Computed values

hexagonal Tl5AgSe3 (P-62m, #189) / DFT-PBE / mass density: 7.684 g cm⁻³ / average distance from each atom to its closest neighbor: 2.964 angstrom / lattice constant a: 8.839 angstrom / Tl-site bond distance averaged over the first neighbor shell: 3.309 angstrom
rhombohedral NiZnNBr (R3m, #160) / PBE+D3(BJ) (remark: not the ground state) / mass density: 6.559 g cm⁻³ / average distance from each atom to its closest neighbor: 2.228 angstrom / lattice constant a: 3.296 angstrom / c: 17.60 angstrom / mean Ni-site bond distance (CN = 3): 2.185 angstrom
monoclinic Li4Zn2SiGeO8 (Pm, #6) / DFT-PBEsol / mass density: 3.861 g cm⁻³ / average distance from each atom to its closest neighbor: 1.798 angstrom / lattice constant a: 4.988 angstrom / length of lattice vector b: 6.140 angstrom / c: 5.438 angstrom / β (conventional cell): 90.07 degrees
orthorhombic Ba2ZrTiO6 (Pmm2, #25) / DFT-PBE / mass density: 5.934 g cm⁻³ / average distance from each atom to its closest neighbor: 2.150 angstrom / lattice constant a: 4.137 angstrom / length of lattice vector b: 8.173 angstrom / mean Ba-site bond distance (CN = 4): 2.855 angstrom
monoclinic VSn2NbSe8 (P2/m, #10) / PBE+D3(BJ) / mass density: 6.090 g cm⁻³ / average distance from each atom to its closest neighbor: 2.629 angstrom / lattice constant a: 6.322 angstrom / length of lattice vector b: 3.663 angstrom / c: 11.93 angstrom / β (conventional cell): 90.02 degrees
cubic Co3Fe (Pm-3m, #221) / DFT-PBE / mass density: 8.612 g cm⁻³ / average distance from each atom to its closest neighbor: 2.512 angstrom / lattice constant a: 3.553 angstrom / mean Co-site bond distance (CN = 12): 2.512 angstrom
cubic strontium stannate (Pm-3m, #221) / DFT-PBEsol / mass density: 6.292 g cm⁻³ / average distance from each atom to its closest neighbor: 2.200 angstrom / lattice constant a: 4.064 angstrom / mean Sr-site bond distance (CN = 12): 2.874 angstrom; vs experiment: SrSnO3 (orthorhombic, Pnma): density 6.56 g/cm³ (powder, X-ray density)
tetragonal Sr2MnRePb4 (I-4m2, #119) / DFT-PBE / mass density: 8.803 g cm⁻³ / average distance from each atom to its closest neighbor: 3.042 angstrom / lattice constant a: 4.466 angstrom / c: 23.55 angstrom / Pb-site bond distance averaged over the first neighbor shell: 3.246 angstrom
trigonal ordered Cd0.5Zn0.5O (P3m1, #156) / DFT (LDA) / mass density: 6.484 g cm⁻³ / average distance from each atom to its closest neighbor: 1.994 angstrom / lattice constant a: 3.331 angstrom / c: 5.590 angstrom / mean Cd-site bond distance (CN = 4): 2.147 angstrom
orthorhombic SnPb2Se2Te (Immm, #71) / DFT-PBEsol / mass density: 7.783 g cm⁻³ / average distance from each atom to its closest neighbor: 3.027 angstrom / lattice constant a: 4.347 angstrom / length of lattice vector b: 6.158 angstrom / c: 13.05 angstrom / mean Pb-site bond distance (CN = 6): 3.108 angstrom
orthorhombic LaZrGa2Pb2 (Amm2, #38) / DFT-PBE / mass density: 8.396 g cm⁻³ / average distance from each atom to its closest neighbor: 2.942 angstrom / lattice constant a: 4.291 angstrom / length of lattice vector b: 4.404 angstrom / c: 16.41 angstrom / mean La-site bond distance (CN = 12): 3.447 angstrom
rhombohedral CaSc2SnO6 (R-3, #148) / DFT-PBE / mass density: 4.225 g cm⁻³ / average distance from each atom to its closest neighbor: 2.089 angstrom / lattice constant a: 5.600 angstrom / c: 14.96 angstrom / mean Sc-site bond distance (CN = 3): 2.053 angstrom
rhombohedral aluminum trifluoride / DFT-r2SCAN / mass density: 3.260 g cm⁻³ / average distance from each atom to its closest neighbor: 1.801 angstrom / lattice constant a: 4.873 angstrom / c: 12.48 angstrom / mean Al-site bond distance (CN = 6): 1.801 angstrom; vs experiment: density 3.1 g/cm³ (trigonal), a = 4.925, c = 12.448 Å (diffraction)
rhombohedral ordered In0.4Ga0.6As (R3m, #160) / DFT-PBEsol / mass density: 5.434 g cm⁻³ / average distance from each atom to its closest neighbor: 2.495 angstrom / lattice constant a: 4.123 angstrom / c: 50.67 angstrom / mean As-site bond distance (CN = 4): 2.529 angstrom
tetragonal BiGeSbTe4 (I-4m2, #119) / DFT-PBEsol / mass density: 6.832 g cm⁻³ / average distance from each atom to its closest neighbor: 2.984 angstrom / lattice constant a: 6.075 angstrom / c: 12.04 angstrom / mean Bi-site bond distance (CN = 6): 3.061 angstrom
tetragonal strontium magnesium tungstate (P4/mbm, #127) / DFT-r2SCAN / mass density: 6.276 g cm⁻³ / average distance from each atom to its closest neighbor: 2.055 angstrom / lattice constant a: 5.546 angstrom / c: 8.247 angstrom